Computed values

hexagonal Os [P63/mmc] by r2SCAN meta-GGA → V/N 14.0 Å^3/atom; vs lab value: volume 13.98 Å³/atom (diffraction)
tetragonal In5P2As3 [I-4m2] by r2SCAN+D3(BJ)-ATM → V/N 27.1 Å^3/atom
tetragonal MgLaIrGe2 [I-4m2] by r2SCAN-L → V/N 19.7 Å^3/atom
trigonal Co2GaGe2 [P-3m1] by BLYP → V/N 15.0 Å^3/atom
CaYCuGa [F-43m] by PET-OMat-S (machine-learned potential) → V/N 22.6 Å^3/atom
Ga2Se3 [C2/m] by DFT-LDA → V/N 23.6 Å^3/atom; vs lab value: Ga2Se3 (Cc): volume 24.56 Å³/atom (diffraction)
tetragonal NiPtAl4 [P4/mmm] by HISS → V/N 15.9 Å^3/atom
rhombohedral In6GaSb2As5 [R3m] by DFT (PBEsol) → V/N 29.1 Å^3/atom
cubic YScIrNi [F-43m] by DFT-LDA → V/N 16.9 Å^3/atom
tetragonal Hf2Si [I4/mcm], under uniaxial strain of -2% in the [110] direction by PET-MAD-S 1.6 (machine-learned potential) → V/N 18.4 Å^3/atom
CuAgS2C2O6F6 [R3] by DFT-LDA → V/N 12.4 Å^3/atom
rhombohedral Al7P2Sb5 [R3m] by PET-MAD-S 1.6+D3(BJ) (machine-learned potential) → V/N 26.4 Å^3/atom